First-principles data

We ran PET-OMAD-S (machine-learned potential) on ordered In$_{0.5}$Ga$_{0.5}$As$_{0.5}$Sb$_{0.5}$ in Pmm2, orthorhombic (-2.4% [100] uniaxial strain) and found that its V/N is 28.1 Å3/atom.

We ran PBEsol on NaZnAs in P4/nmm, tetragonal (remark: without LO-TO splitting) and found that its ω$_{max}$(Γ) is 231 1/cm.

When 2H-AlP is calculated with WC, the V/N is 20.5 Å3/atom.

When LaCu$_{2}$Sn$_{2}$ in P4/nmm, tetragonal (+1.5% [001] uniaxial strain) is calculated with r²SCAN, the V/N is 21.6 Å3/atom. Experiment gives unstrained LaCu2Sn2 (P4/nmm) a volume of 20.94 Å³/atom (diffraction).

We ran PET-MAD-S 1.6 (machine-learned potential) on ZnTe in P6$_{4}$22, hexagonal (remark: without LO-TO splitting) and found that its ω$_{max}$(Γ) is 189 1/cm. When ZnTe (zinc blende, F-43m) is measured, the highest zone-centre phonon is 177 cm⁻¹ (single crystal, 300 K, off-resonance Raman).

When NbFeBi in F$\bar{4}$3m, cubic (same cell size and shape as NbFeSb) is calculated with BLYP, the max. atomic spin moment m$_{s}$ is 0.000 Bohr magnetons, the ν$_{H}$ is 0.350, the longitudinal wave speed c$_{L}$ in a polycrystal is 4.808 km/s, the isotropic aggregate V$_{S}$ is 2.307 km/s and the Debye temperature (elastic) is 292.3 K.

We ran PBE on TiVNbCo$_{9}$ in P4mm, tetragonal and found that its near-Fermi-level density of states (DOS, window half-width ≈ 0.4 eV) is 1.167 states/eV per atom.

When Al4Se3S in P3m1 (+0.8% biaxial strain in the (0001) plane) is calculated with PBE+D3(BJ), the lowest zone-centre optic mode frequency (negative when imaginary) is 23.35 1/cm, the mean high-frequency relative permittivity is 6.563, the direction-averaged n(0) is 2.562 and the Δn (n$_{e}$ − n$_{o}$) is -0.307.